First-principles data

At the PBEsol level, cubic UAl₃ in Pm-3m shows a spin moment at the U site of 1.87 μB. When AgI (P63mc) is measured, the volume is 34.03 Å³/atom (diffraction). At the OFR2 level, β-AgI in P63mc shows a mean atomic volume of 34.0 Å3/atom. Measurements on EuO (Fm-3m) find a Debye temperature of 350 K. According to BEEF-vdW, cubic EuO in Fm-3m has a longitudinal velocity of sound of 4.53 km s⁻¹, a speed of sound (shear) of 2.68 km s⁻¹ and a Debye temperature θ_D of 344 K. When CaGeO3 (triclinic, P-1) is measured, the formation enthalpy is -1285.3 kJ/mol, or -2.6642 eV/atom (298 K). According to LDA, CaGeO₃ perovskite in Pnma has a ΔH_f of -2.65 eV/atom.